DFT results

Compound; Space group; System; Functional; Remark; Result; observed
LaOs2Ga2C; #123; -; DFT-LDA; -; "elastic constant C33 296.3 GPa; elastic constant C44 90.31 GPa; Poisson's ratio (Hill average) 0.249; longitudinal speed of sound in a polycrystal 5.417 km/s; transverse speed of sound in a polycrystal 3.132 km/s; elastic Debye temperature 415.2 K"; -
Hf2S3Te; #156; -; r2SCAN+D3(BJ); -; "elastic constant C33 35.60 GPa; elastic constant C44 9.56 GPa; Poisson's ratio (Hill average) 0.221"; -
aluminum telluride; #109; -; hybrid DFT (HSE06); -; "elastic constant C33 31.61 GPa; elastic constant C44 14.23 GPa; Poisson's ratio (Hill average) 0.244; longitudinal speed of sound in a polycrystal 3.002 km/s; transverse speed of sound in a polycrystal 1.747 km/s; elastic Debye temperature 175.0 K"; -
MgSc4Ir2; #166; -; DFT (r2SCAN); -; "elastic constant C33 136.4 GPa; elastic constant C44 35.24 GPa; Poisson's ratio (Hill average) 0.405; longitudinal speed of sound in a polycrystal 4.386 km/s; transverse speed of sound in a polycrystal 1.752 km/s; elastic Debye temperature 218.7 K"; -
NbIr2Al5; #139; -; DFT (r2SCAN); -; "elastic constant C33 258.8 GPa; elastic constant C44 108.6 GPa; Poisson's ratio (Hill average) 0.233; longitudinal speed of sound in a polycrystal 6.077 km/s; transverse speed of sound in a polycrystal 3.587 km/s; elastic Debye temperature 481.0 K"; -
Ba2SrI6; #189; -; DFT (r2SCAN); -; "elastic constant C33 33.10 GPa; elastic constant C44 14.80 GPa; Poisson's ratio (Hill average) 0.312; longitudinal speed of sound in a polycrystal 2.799 km/s; transverse speed of sound in a polycrystal 1.463 km/s; elastic Debye temperature 141.3 K"; -
Al2PSb; P3m1; -; DFT (PBEsol); -; "elastic constant C33 137.1 GPa; elastic constant C44 26.66 GPa; Poisson's ratio (Hill average) 0.280; Vickers hardness (empirical estimate) 5.120 GPa; longitudinal speed of sound in a polycrystal 5.633 km/s; transverse speed of sound in a polycrystal 3.113 km/s"; -
ZrCuAl; #189; -; DFT (PBEsol); -; "elastic constant C33 189.4 GPa; elastic constant C44 106.9 GPa; Poisson's ratio (Hill average) 0.266; longitudinal speed of sound in a polycrystal 6.108 km/s; transverse speed of sound in a polycrystal 3.450 km/s; elastic Debye temperature 451.6 K"; -
Ba2CoAgN; P4/mmm; -; BEEF-vdW; -; "elastic constant C33 190.3 GPa; elastic constant C44 19.12 GPa; Poisson's ratio (Hill average) 0.276; longitudinal speed of sound in a polycrystal 3.812 km/s; transverse speed of sound in a polycrystal 2.119 km/s; elastic Debye temperature 241.7 K"; -
Ba2Sc2O5; P4/mmm; at 20 GPa; DFT (PBEsol); -; "elastic constant C33 221.5 GPa; elastic constant C44 64.88 GPa; Poisson's ratio (Hill average) 0.346; longitudinal speed of sound in a polycrystal 6.806 km/s; transverse speed of sound in a polycrystal 3.299 km/s; elastic Debye temperature 464.1 K"; -
Mo3GaC2; #194; -; DFT (PBEsol); -; "elastic constant C33 359.2 GPa; elastic constant C44 128.2 GPa; Poisson's ratio (Hill average) 0.292; longitudinal speed of sound in a polycrystal 6.715 km/s; transverse speed of sound in a polycrystal 3.639 km/s; elastic Debye temperature 525.9 K"; -
BaRa2Ga3Si3H3; #146; fixed BaRa2Al3Si3H3 cell; DFT (r2SCAN); -; "elastic constant C33 70.43 GPa; elastic constant C44 39.50 GPa; Poisson's ratio (Hill average) 0.178; longitudinal speed of sound in a polycrystal 4.162 km/s; transverse speed of sound in a polycrystal 2.605 km/s; elastic Debye temperature 304.5 K"; -
trigonal selenium; -; -; DFT-LDA; doubtful: it relaxed to a cell whose proportions differ from the given one's by over 8%; "elastic constant C33 120.5 GPa; elastic constant C44 49.45 GPa; Poisson's ratio (Hill average) 0.233"; C33 = 74.1 GPa (hexagonal, single crystal, 300 K), C44 = 18.3 GPa (single crystal), Poisson's ratio = 0.27
CsScS2; #194; -; DFT (r2SCAN); -; "elastic constant C33 108.9 GPa; elastic constant C44 27.88 GPa; Poisson's ratio (Hill average) 0.247; longitudinal speed of sound in a polycrystal 4.856 km/s; transverse speed of sound in a polycrystal 2.816 km/s; elastic Debye temperature 314.5 K"; -
silver antimony selenide; #166; -; DFT (PBEsol); -; "elastic constant C33 80.36 GPa; elastic constant C44 25.43 GPa; Poisson's ratio (Hill average) 0.358; longitudinal speed of sound in a polycrystal 3.782 km/s; transverse speed of sound in a polycrystal 1.779 km/s; elastic Debye temperature 210.3 K"; AgSbSe2 (Fm-3m): Debye temperature = 175 K
La4Zn2Al; #166; -; DFT (r2SCAN); -; "elastic constant C33 84.27 GPa; elastic constant C44 6.09 GPa; Poisson's ratio (Hill average) 0.377; longitudinal speed of sound in a polycrystal 2.985 km/s; transverse speed of sound in a polycrystal 1.327 km/s; elastic Debye temperature 145.3 K"; -
C40 NbSi2; P6422; -; DFT (PBEsol); -; "elastic constant C33 468.5 GPa; elastic constant C44 138.6 GPa; Poisson's ratio (Hill average) 0.185; longitudinal speed of sound in a polycrystal 8.213 km/s; transverse speed of sound in a polycrystal 5.105 km/s; elastic Debye temperature 688.8 K"; C33 = 468 GPa (single crystal, resonant ultrasound spectroscopy), C44 = 145.3 GPa (single crystal, resonant ultrasound spectroscopy), Poisson's ratio = 0.18 (single crystal, isotropic average of resonant ultrasound elastic constants), Debye temperature = 608 K (calorimetric, low-temperature specific heat)
MgZrTe2; #194; -; DFT (r2SCAN); -; "elastic constant C33 123.9 GPa; elastic constant C44 48.44 GPa; Poisson's ratio (Hill average) 0.269; longitudinal speed of sound in a polycrystal 4.427 km/s; transverse speed of sound in a polycrystal 2.490 km/s; elastic Debye temperature 280.9 K"; -
RbNa2AgO2; #139; fixed CsNa2AgO2 cell; DFT (PBEsol); -; "elastic constant C33 33.19 GPa; elastic constant C44 2.57 GPa; Poisson's ratio (Hill average) 0.376"; -
NaSc2SbO6; R3; -; DFT (PBEsol); -; "elastic constant C33 196.7 GPa; elastic constant C44 58.73 GPa; Poisson's ratio (Hill average) 0.294; longitudinal speed of sound in a polycrystal 6.864 km/s; transverse speed of sound in a polycrystal 3.708 km/s; elastic Debye temperature 535.6 K"; -
CSi7; #115; -; DFT (r2SCAN); -; "elastic constant C33 199.7 GPa; elastic constant C44 92.82 GPa; Poisson's ratio (Hill average) 0.215; Vickers hardness (empirical estimate) 11.79 GPa; longitudinal speed of sound in a polycrystal 9.291 km/s; transverse speed of sound in a polycrystal 5.595 km/s"; -
Ti2V3Rh; #166; fixed Hf2V3Rh cell; DFT (PBEsol); -; "elastic constant C33 220.0 GPa; elastic constant C44 67.07 GPa; Poisson's ratio (Hill average) 0.305; longitudinal speed of sound in a polycrystal 5.803 km/s; transverse speed of sound in a polycrystal 3.075 km/s; elastic Debye temperature 408.2 K"; -
KTlCl2; #166; -; DFT-LDA; -; "elastic constant C33 35.04 GPa; elastic constant C44 21.14 GPa; Poisson's ratio (Hill average) 0.333; longitudinal speed of sound in a polycrystal 3.057 km/s; transverse speed of sound in a polycrystal 1.532 km/s; elastic Debye temperature 166.1 K"; -
Ca2LuPt7P3; #119; -; DFT (PBEsol); -; "elastic constant C33 254.1 GPa; elastic constant C44 59.27 GPa; Poisson's ratio (Hill average) 0.341; longitudinal speed of sound in a polycrystal 4.339 km/s; transverse speed of sound in a polycrystal 2.133 km/s; elastic Debye temperature 277.2 K"; -